First-principles data

Ca5ZnO6 (calcium zinc oxide) (P-6m2, #187), -1.5% biaxial strain in the (0001) plane; DFT (PBE); calculated E_gap: 2.4 eV
WMo3C4 (tungsten molybdenum carbide) (P6_3/mmc, #194), -1.2% biaxial strain in the (0001) plane; r2SCAN meta-GGA; lattice strain perpendicular to the (0001) planes: 0.648 %
PtBi2 (P31m); DFT (PBE); density of states within about 0.2 eV of the Fermi energy: 0.405 states/eV per atom
Ge4C (C2/m); DFT (PBEsol); density of states within about 0.2 eV of the Fermi energy: 0.073 states/eV per atom
TiHf2O6 (titanium hafnium oxide) (C222, #21), +1.2% shear strain between [100] and [010]; HSEsol; calculated E_gap: 6.0 eV
SnZnO2 (tin zinc oxide) (P4mm, #99); r2SCAN+rVV10; mean atomic volume: 17 Å³/atom
GeSi3 (Pm, #6); MACE-MPA-0 (machine-learned potential); mean atomic volume: 21 Å³/atom
Cd3SeTe2 (P3m1), on the lattice of Hg3SeTe2; PET-OMat-S+D3(BJ) (machine-learned potential); arithmetic mean of the Voigt and Reuss shear moduli: 13.22 GPa; aggregate Young's modulus Y (VRH): 35.58 GPa; elastic stiffness constant C11: 60.49 GPa; elastic stiffness constant C12: 29.67 GPa; elastic stiffness constant C13: 25.19 GPa; elastic stiffness constant C33: 64.72 GPa
MgB2ZrO6 (R-3), -2.25% biaxial strain in the (0001) plane; GLLB-SC; orientationally averaged effective hole mass (harmonic average): 3.145 m₀
PtIrSi2 (platinum iridium silicide) (Pm, #6); PET-OMat-S (machine-learned potential); incompressibility: 197 GPa
Zn2GeP2Br2 (C2, #5); DFT (PBEsol) (remark: doubtful: it includes the strain energy of another functional's geometry); ΔEf: -0.2 eV per atom
rutile ZnF2 (P4_2/mnm, #136); HSE06@PBE; calculated E_gap: 6.1 eV; vs measured: band gap = 7.0 eV
Hf2SSe3 (P-3m1, #164); SCAN (remark: doubtful: it includes the strain energy of another functional's geometry); ΔEf: -1.6 eV per atom
MgRuSb2 (magnesium ruthenium antimonide) (R3m, #160); PET-OMat-S (machine-learned potential) (remark: doubtful: it relaxed to a cell whose proportions differ from the given one's by over 8%); ΔEf: 0.3 eV per atom
In2SbF (P-6m2, #187); rev-vdW-DF2; mean atomic volume: 25 Å³/atom
rocksalt LaS; WC; mean atomic volume: 25 Å³/atom; vs measured: volume = 25.08 Å³/atom (diffraction)
ZrS2 (zirconium sulfide), 2D sheet, +2.4% uniaxial strain in its plane, at right angles to a shortest lattice vector; DFT (PBEsol); ionisation energy: 6.4 eV
GaAs (gallium arsenide), -1% biaxial strain in the (110) plane; PBE+D4; electron effective mass: 0.03 m₀; vs measured: unstrained GaAs (zinc blende, F-43m): electron mass = 0.067 m_e (literature value)
Ga3Al3N5As (Cm, #8), -1% biaxial strain in the (010) plane; DFT (PBE); density of states within about 0.4 eV of the Fermi energy: 0.039 states/eV per atom; total energy per atom referenced to zero strain: 2.038 meV per atom; ⟨σ∥⟩ (tension positive): -2.502 GPa
Co4GaGe3 (cobalt gallium germanide) (Pmc2_1, #26), at 4.5 GPa; PET-OMat-S (machine-learned potential); mean atomic volume: 13 Å³/atom
Ag-Ni-Sn compound Ag2NiSn (F-43m, #216), on the lattice of Cu2NiSn; DFT-LDA; density of states within about 0.2 eV of the Fermi energy: 0.305 states/eV per atom; Fermi velocity averaged over the Fermi surface: 10.50 10⁵ m/s; largest local magnetic moment (spin contribution): 0.000 Bohr magnetons
Ge4SSe2Te (Pm), +4.5% uniaxial strain along [010], other dimensions held; HSE06@PBE; calculated E_gap: 0.9 eV
ZrTaCu2 (P4mm), at 6 GPa; r2SCAN meta-GGA; density of states within about 0.4 eV of the Fermi energy: 0.800 states/eV per atom
HfTa2Nb2C5 (hafnium tantalum niobium carbide) (Imm2, #44), +2% biaxial strain in the (001) plane; DFT-LDA; density of states within about 0.2 eV of the Fermi energy: 0.312 states/eV per atom
Gd-Pt-Ga compound Gd3Pt2Ga9 (Immm, #71); PBE+U; largest local magnetic moment (spin contribution): 6.930 Bohr magnetons
Pb2ZrRuO6 (I4/m); optB88-vdW; total magnetic moment per atom: 0.2 μB/atom
hcp Tm (P63/mmc), +1.5% biaxial strain in the (0001) plane; DFT-LDA; cell length a: 3.460 angstrom; c lattice constant: 5.584 angstrom; mass density: 9.691 g cm⁻³; mean distance to the closest neighbouring atom: 3.433 angstrom; smallest first-neighbour distance of thulium: 3.433 angstrom; d_max from Tm to its first coordination shell: 3.460 angstrom; vs measured: unstrained Tm (hcp, P63/mmc): density = 9.32 g/cm³ (298 K); unstrained Tm (hexagonal, P63/mmc): a = 3.54, c = 5.56 Å
IrCu3 (C2/m); r2SCAN meta-GGA (remark: doubtful: it includes the strain energy of another functional's geometry); ΔEf: 0.1 eV per atom
cristobalite-type BPO4 (I-4), +1.6% biaxial strain in the (001) plane, other dimensions held; DFT (PBEsol); electron effective mass: 0.58 m₀
MoSi2 (molybdenum silicide) (P6_222, #180), on the lattice of CrSi2; HSE06 hybrid DFT; calculated minimum direct band gap: 1.267 eV
Cs2TaPAs (Immm); SevenNet-l3i5 (machine-learned potential) (remark: doubtful: it relaxed to a cell whose proportions differ from the given one's by over 8%); ΔEf: -0.1 eV per atom
HfZr4O10 (hafnium zirconium oxide) (I4/mmm, #139); DFT (PBEsol) (remark: doubtful); orientationally averaged effective hole mass (harmonic average): 0.730 m₀